According to rMS-RPBEl, Pb2S3Sn in Pmmn (+1% biaxial strain in the (001) plane) has an average volume per atom of 27.8 Å³/atom.

According to r2SCAN meta-GGA, AlInY in P-62m has an average volume per atom of 23.4 Å³/atom.

According to r2SCAN meta-GGA, CuPd2Sn in Fm-3m has an average volume per atom of 15.4 Å³/atom.

At the r2SCAN meta-GGA level, SrV2MoO8 in C2/m shows an average volume per atom of 15.0 Å³/atom.

According to DFT (PBEsol), Ni2Si2Zr in I4/mmm has an average volume per atom of 13.4 Å³/atom. In the lab, it shows a volume of 13.61 Å³/atom (diffraction).

At the r2SCAN+D3(BJ) level, C4H12Ag2N4O8Pt in P2_1/c (at 2 GPa) shows an average volume per atom of 9.2 Å³/atom. Experimentally, C4H12Ag2N4O8Pt (P21/c) at ambient pressure has a volume of 10.39 Å³/atom (120 K, diffraction).

At the r2SCAN+D3(BJ) level, C6H14Cl2N2O2Zn in P-1 (at 6 GPa) shows an average volume per atom of 8.2 Å³/atom. Measurements on C6H14Cl2N2O2Zn (P-1) at ambient pressure find a volume of 11.14 Å³/atom (150 K, diffraction).

According to r2SCAN meta-GGA, MgGeN2 in R-3m has an average volume per atom of 9.4 Å³/atom.

At the MACE-MPA-0 (machine-learned potential) level, AsLa2Te in P6_3/mmc shows an average volume per atom of 32.2 Å³/atom.

At the PET-OMat-S (machine-learned potential) level, C5Nb2Ta2 in Cm (-1.2% biaxial strain in the (001) plane) shows an average volume per atom of 12.0 Å³/atom.

According to r2SCAN meta-GGA, AgC2N3 in Cmcm (+2% uniaxial strain along [001]) has an average volume per atom of 14.4 Å³/atom. Measurements on unstrained AgC2N3 (Pnma) find a volume of 14.53 Å³/atom (diffraction).

According to DFT (PBEsol), InO6Sc3 in R3 has an average volume per atom of 11.9 Å³/atom.

According to HSE06 hybrid DFT, Ag4Pt3Sr2 in Fmmm has an average volume per atom of 20.5 Å³/atom.

According to PET-OMAD-S (machine-learned potential), AlMo12Ti in P2/m (at 3 GPa) has an average volume per atom of 15.1 Å³/atom.

At the DFT (PBEsol) level, In2Mg2NiPdZr2 in P-4m2 shows an average volume per atom of 18.4 Å³/atom.

According to r2SCAN meta-GGA, Bi4Cd3Cu4Sn in P-43m has an average volume per atom of 23.0 Å³/atom.